Calculated properties

r2SCANh predicts that Bi3ScO6 [R-3] has a theoretical band gap of 3.49 eV.

r2SCAN predicts that tetragonal Ag16BiMg7O32 [I-4] has a theoretical band gap of 0.00 eV.

r2SCANh predicts that Mg2InPN4 [Pmn21] has a theoretical band gap of 3.15 eV.

HSE06 gives Hf2MoO6 [P-1] a theoretical band gap of 1.81 eV.

HSE06 gives Cd4TeS3 [I-42m] a theoretical band gap of 1.79 eV.

HSEsol predicts that orthorhombic HgIn4Se3 [Pmn2_1] has a theoretical band gap of 0.11 eV.

B3LYP predicts that tetragonal LuY3In4(AsO4)8 [I-42m] has a theoretical band gap of 4.52 eV.

r2SCAN predicts that trigonal CaSc35Sb18P18 [P3m1] has a theoretical band gap of 0.00 eV.

HSE06 predicts that Na7Sr8Mn8FeH48 [P1] has a theoretical band gap of 1.70 eV.

r2SCAN predicts that Sr6CdHf(BO3)6 [R-3] has a theoretical band gap of 4.88 eV.

Experiment gives BaSe3 (P-421m) a band gap of 1.6 eV (powder, optical absorption edge). G0W0 with spin-orbit coupling gives BaSe3 [P-421m] a theoretical band gap of 2.22 eV.

Experimentally, PbHfO3 (perovskite, Pbam) has a band gap of 3.4 eV (optical measurement). DD-RSH-CAM with spin-orbit coupling predicts that cubic PbHfO3 [Pm-3m] has a theoretical band gap of 3.57 eV.

r2SCAN+rVV10 gives tetragonal ordered Mg0.2Hg0.8O [I-4m2] a theoretical band gap of 0.00 eV.

r2SCAN+rVV10 predicts that MgBeSn2P4 [I-4] has a theoretical band gap of 1.45 eV.

GW (G₀W₀@r2SCAN) predicts that orthorhombic Bi2ZnO5 [Pbca] (start: r²SCAN) has a theoretical band gap of 1.60 eV.

HSE06 predicts that Suzuki phase Na6CdCl8 has a theoretical band gap of 5.62 eV.

r2SCAN+rVV10 gives Cu2InAlSe4 [I-4] a theoretical band gap of 0.71 eV.

In experiments on CaAl2S4 (Fddd), the band gap is 4.83 eV (single crystal, 13 K, optical absorption). HSE06 gives orthorhombic CaAl2S4 [Fddd] a theoretical band gap of 4.59 eV.

r2SCAN+rVV10 gives hexagonal Y2GaSe [P6_3/mmc] a theoretical band gap of 0.00 eV.

r2SCAN+rVV10 predicts that monoclinic AgAl3As2Te2 [C2] has a theoretical band gap of 1.50 eV.

DD-RSH-CAM with spin-orbit coupling predicts that tetragonal AgZnGaS3 [I-42d] has a theoretical band gap of 3.00 eV.

r2SCAN predicts that TiSi29N40 [Pm] has a theoretical band gap of 2.91 eV.

HSE06 gives CuIn31Sn16Se16 [P2] a theoretical band gap of 0.35 eV.

r2SCAN gives tetragonal VBe8Sn7As16 [I-4] (remark: without spin-orbit coupling) a theoretical band gap of 0.10 eV.